With MACE-MPA-0 (machine-learned potential), we obtain for NaBiS2 (sodium bismuth sulfide) in I4_1/amd, tetragonal a mean atomic volume of 24 Å³/atom.
With LDA, we obtain for ordered Sn0.2Ge0.2Si0.6 in Cm, monoclinic (remark: doubtful: the gap is so narrow that the bands may be inverted) a CBM effective mass of 0.23 m0.
With GFN1-xTB (tight binding), we obtain for a two-dimensional structure of GaN (gallium nitride) a mean 2D Young's modulus of 59.54 N/m.
Calculations on D022 Pt3V with PBE (remark: not the ground state) yield a c-axis Drude plasma frequency of 4.485 eV, a ρ0λ averaged over transport directions of 9.614 10⁻¹⁶ Ω m², a ρλ figure of merit for basal-plane transport of 9.367 10⁻¹⁶ Ω m² and a ρ0λ along c of 10.15 10⁻¹⁶ Ω m².
With LDA, we obtain for SbVBi2I2 in P-6m2 a computed electronic band gap of 0.0 eV.
Calculations on MoSSe in P6_3mc, hexagonal with PBE+D3(BJ) yield a formation energy from the elements of -0.8 eV/atom.
With PET-OMat-S+D3(BJ) (machine-learned potential), we obtain for Se3As2S11 in P-1 (remark: without LO-TO splitting) a highest-frequency Γ mode without LO–TO splitting of 414 cm-1.
In experiments on LiZn (Fd-3m), the volume is 15.14 Å³/atom (diffraction). Calculations on the Li-Zn compound LiZn in I4_1/amd, tetragonal with MACE-MPA-0 (machine-learned potential) yield a mean atomic volume of 15 Å³/atom.